DFT results

| Crystal | Space group | System | Functional | Remark | Result | observed |
|---|---|---|---|---|---|---|
| Cs2PdO2 | Immm | - | SevenNet-l3i5+D3(BJ) (machine-learned potential) | without LO-TO splitting | highest optical phonon frequency at Γ 431 cm-1 | - |
| SrCaFeGeO6 | F-43m | on the lattice of SrCaFeSnO6 | PBEsol+DMFT | - | maximum long-time d-shell magnetic moment in the paramagnetic phase 3.948 μ_B; largest instantaneous d-shell magnetic moment 4.087 μ_B | - |
| intermetallic V3Ni | No. 223 | - | vdW-DF2 | - | density of states within about 0.2 eV of the Fermi energy 1.512 states/eV per atom | - |
| Zn4PbGeO8 | No. 12 | - | HSE06 | - | calculated minimum vertical band gap 2.277 eV; median ħω of optical transitions 10.42 eV | - |
| intermetallic Cr2FePt9 | No. 123 | - | PBEsol | - | K_0 261 GPa | - |
| trinickel tetraselenide (Ni3Se4) | No. 166 | - | PET-OMat-S (machine-learned potential) | doubtful: it includes the strain energy of another functional's geometry | formation energy per atom -0.23 eV/atom | - |
| Nb3Au | Pm-3n | -3% biaxial strain in the (111) plane | PBEsol | - | cell volume per atom 16.9 Å3/atom | unstrained Nb3Au (Pm-3n): volume = 17.56 Å³/atom (diffraction) |
| intermetallic Ru2Ir4CoCu | No. 21 | - | LDA | - | net magnetization 0.00 μB/atom | - |
| aluminium diboride (AlB2) | No. 191 | - | HSE12 | - | cell volume per atom 8.4 Å3/atom | - |
| C6H11AuCl2S3 | No. 19 | - | optB88-vdW | - | reciprocal of the direction-averaged inverse hole effective mass 5.169 m₀ | - |
| Hg2TlAlCl4 (mercury thallium aluminum chloride) | No. 8 | - | HSE06 | - | calculated E_gap 2.03 eV | - |
| Ti2GeN | No. 194 | - | vdW-DF-cx | - | density of states within about 0.2 eV of the Fermi energy 0.546 states/eV per atom | - |
| La2NiSnO6 (lanthanum nickel tin oxide) | No. 123 | at 6 GPa | r2SCAN | - | length of lattice vector a 3.937 Å; cell parameter along the c axis 7.976 Å; calculated density 7.404 g/cc; avg. NN distance r_NN 2.102 Å; shortest center-to-vertex distance in the La coordination polyhedron 2.621 Å; longest center-to-vertex distance in the La coordination polyhedron 2.995 Å | - |
| Hg3ZnTe4 (mercury zinc telluride) | No. 38 | - | r2SCAN | doubtful: the gap is so narrow that the bands may be crossed or inverted | calculated minimum vertical band gap 0.023 eV | - |
| AgCuAlInS4 | No. 82 | - | HSE03 | - | calculated E_gap 1.52 eV | - |
| intermetallic Co4Cu5Ni | No. 10 | - | PET-OMat-S (machine-learned potential) | - | cell volume per atom 11.4 Å3/atom | - |
| NbPdSi (niobium palladium silicide) | No. 62 | +1% uniaxial strain along [100] | PBEsol | - | cell volume per atom 14.9 Å3/atom | - |
| CdAsI | No. 11 | - | rVV10 | - | formation energy per atom -0.43 eV/atom | - |
| GeSi5 | No. 164 | -1% uniaxial strain along [0001] | GFN1-xTB (tight binding) | - | reciprocal of the direction-averaged inverse hole effective mass 0.240 m₀; strain energy 0.974 meV atom⁻¹; uniaxial normal stress (compression negative) -1.399 GPa | - |
| InBiS2 (indium bismuth sulfide) | No. 166 | +0.8% biaxial strain in the (0001) plane | r2SCAN+rVV10 | - | density of states within about 0.2 eV of the Fermi energy 0.136 states/eV per atom | - |
| intermetallic Ba2Mg6In | No. 164 | - | WC | - | formation energy per atom -0.12 eV/atom | - |
| Fe6GaSi | P-6m2 | - | r2SCAN-L | - | net magnetization 1.65 μB/atom | - |
| intermetallic K2Cu | No. 191 | - | HSE06 | without LO-TO splitting | highest optical phonon frequency at Γ 120 cm-1 | - |
| Mg3Sc4Al | P4/mmm | - | r2SCAN | - | length of lattice vector a 3.522 Å; cell parameter along the c axis 14.29 Å; calculated density 2.619 g/cc; avg. NN distance r_NN 3.048 Å | - |